{"compound": "Au4Hf2ZrSn4", "space_group": "#121", "system": "neutral Zr-on-Sn antisite defect (Zr(Sn)) (site 1 of 2), pure-element reservoirs, 33-atom supercell", "method": "r²SCAN", "formation enthalpy [eV]": 2.00}
{"compound": "In3Ga2Al3As8", "space_group": "P222", "system": "neutral In vacancy (site 2 of 3), 32-atom cell", "method": "r²SCAN", "mean outward NN displacement Δr around the defect [angstrom]": -0.226, "largest displacement of a host atom [angstrom]": 0.226}
{"compound": "(010) Cs2SrZn2Se4 surface", "space_group": "#12", "system": "slab thickness = 6.3 Å", "method": "r²SCAN", "calculated smallest valence-to-conduction band gap at the same k-point [eV]": 1.121}
{"compound": "(100) MgAg2GeS4 surface", "space_group": "#82", "system": "slab thickness = 11.3 Å", "method": "r²SCAN", "γ_surf [J/m²]": 0.62}
{"compound": "(110) Au2GaSb surface", "space_group": "#122", "system": "slab thickness = 6.4 Å", "method": "r²SCAN", "electronic DOS in a window of about ±0.2 eV centered on the Fermi energy [states/eV per atom]": 0.343}
{"compound": "Ni3Bi2Te2", "system": "(001) film, about 12 Å thick (on the ordered crystal's own axes)", "method": "v2-sregTM", "calculated bandgap [eV]": 0.00}
{"compound": "PdSi7O16", "space_group": "#1", "system": "two widely spaced dopants", "method": "r²SCAN", "calculated largest energy gap near the Fermi level [eV]": 2.441, "calculated energy gap between occupied and unoccupied states [eV]": 0.664}
{"compound": "VMoSi", "space_group": "P-62m", "method": "BEEF-vdW", "electronic DOS in a window of about ±0.2 eV centered on the Fermi energy [states/eV per atom]": 0.515}
{"compound": "(001) Zr4TaN4 surface", "space_group": "#87", "system": "slab thickness = 6.9 Å", "method": "optPBE-vdW", "electronic DOS in a window of about ±0.2 eV centered on the Fermi energy [states/eV per atom]": 0.520}
{"compound": "cadmium cyanamide", "space_group": "#12", "method": "PBEsol", "cell volume per atom [Å3/atom]": 13.1, "experiment": "CdCN2 (R-3m): volume 13.10 Å³/atom (diffraction)"}
{"compound": "(010) nickel metavanadate surface", "space_group": "#38", "system": "slab thickness = 8.0 Å", "method": "r2SCAN+rVV10", "γ_surf [J/m²]": 0.67}
{"compound": "Ba3SrSnS5", "space_group": "#8", "method": "HSE06", "remark": "doubtful: it includes the strain energy of another functional's geometry", "energy of mixing ΔE_mix (reference states: Sr4SnS5 and Ba4SnS5, both in space group I4/m) [meV per atom]": 3.881}
{"compound": "NbVAu", "space_group": "#65", "method": "HSE12", "electronic DOS in a window of about ±0.4 eV centered on the Fermi energy [states/eV per atom]": 0.422, "polycrystalline shear modulus in the Voigt-Reuss-Hill approximation [GPa]": 69.60, "E_Hill [GPa]": 186.5, "highest zone-center phonon frequency of the computed cell [cm-1]": 299.4, "Poisson's ratio (Voigt–Reuss–Hill average)": 0.340, "polycrystalline P-wave velocity [km/s]": 4.928}
{"compound": "MgZn3O4", "space_group": "P21/m", "system": "(010) surface, 7.5 Å film", "method": "r2SCAN+D3(BJ)", "γ_surf [J/m²]": 2.22}
{"compound": "ZrRhAs", "space_group": "#216", "system": "neutral Rh self-interstitial (Rh(i)), 24 atoms/cell", "method": "PBEsol", "calculated energy gap between occupied and unoccupied states [eV]": 0.000}
{"compound": "WFeCo2", "space_group": "#123", "system": "Ni-for-Fe substitution (Ni(Fe)), sublattice concentration 1/8", "method": "PBEsol", "electronic DOS in a window of about ±0.4 eV centered on the Fermi energy [states/eV per atom]": 0.939}
{"compound": "Pt2Cu", "space_group": "#156", "system": "neutral Pt vacancy (V(Pt)) (site 1 of 4), 36 atoms/cell", "method": "HSE06", "electronic DOS in a window of about ±0.4 eV centered on the Fermi energy [states/eV per atom]": 0.521}
{"compound": "TiAu4", "space_group": "#87", "system": "Hf-for-Au substitution (Hf(Au)), dopant: Hf, 25%", "method": "r²SCAN", "electronic DOS in a window of about ±0.4 eV centered on the Fermi energy [states/eV per atom]": 0.693}
{"compound": "BiRu2AlO6", "space_group": "R3", "system": "In substituting for Al, 1 in 4", "method": "M06-SX", "total spin magnetic moment of the cell [μB]": 8, "maximum spin magnetic moment on a single atom [μB]": 1.549}
{"compound": "RuCu5", "space_group": "C2/m", "system": "(100) surface, 15.4 Å film", "method": "optB88-vdW", "electronic DOS in a window of about ±0.2 eV centered on the Fermi energy [states/eV per atom]": 0.525}
{"compound": "SrCu2O3", "space_group": "Pmmn", "method": "AM05", "electronic DOS in a window of about ±0.4 eV centered on the Fermi energy [states/eV per atom]": 0.303}
{"compound": "chalcopyrite silver aluminum telluride", "method": "HSE06", "K0 [GPa]": 45}
{"compound": "Sr4MoVO8", "space_group": "#65", "system": "neutral O vacancy (Vac(O)) (next to 1 Mo), 28 atoms/cell", "method": "r²SCAN", "largest displacement of a host atom [angstrom]": 0.098}
{"compound": "Ba4Zn4P2BiSbO2", "space_group": "#1", "method": "HSE06", "calculated bandgap [eV]": 0.93}
{"compound": "Zr3W3Al2C4", "space_group": "#156", "system": "neutral W-on-Zr antisite defect (W(Zr)) (site 3 of 3), 48 atoms/cell", "method": "r²SCAN", "electronic DOS in a window of about ±0.4 eV centered on the Fermi energy [states/eV per atom]": 0.408}
{"compound": "Mn6SiGeC2", "space_group": "#121", "method": "BEEF-vdW", "remark": "doubtful", "electronic DOS in a window of about ±0.4 eV centered on the Fermi energy [states/eV per atom]": 0.618, "spin polarisation near the Fermi level [%]": 0.76, "maximum spin magnetic moment on a single atom [μB]": 1.845}
{"compound": "YLuS3", "space_group": "#63", "method": "PBEsol", "formation energy per atom [eV atom⁻¹]": -2.12}
{"compound": "MgTiIrGa", "space_group": "F-43m", "method": "GAM", "remark": "doubtful", "ε∞ (isotropic average)": 22.58, "directionally averaged long-wavelength refractive index": 4.752}
{"compound": "Al2O3", "space_group": "Pbcn", "system": "Mo substituting for Al, 12.5% Mo", "method": "SCAN", "total spin magnetic moment of the cell [μB]": 3}
{"compound": "Ag3AsO3", "space_group": "#161", "method": "WC", "me* [mₑ]": 1.22}
{"compound": "(100) BaCu2Sb2 surface", "space_group": "#129", "system": "slab thickness = 6.9 Å", "method": "PBEsol", "γ_surf [J/m²]": 0.69}
{"compound": "TaMoS2Se2", "space_group": "#10", "system": "sheet, 3L", "method": "rev-vdW-DF2", "electronic DOS in a window of about ±0.2 eV centered on the Fermi energy [states/eV per atom]": 0.575}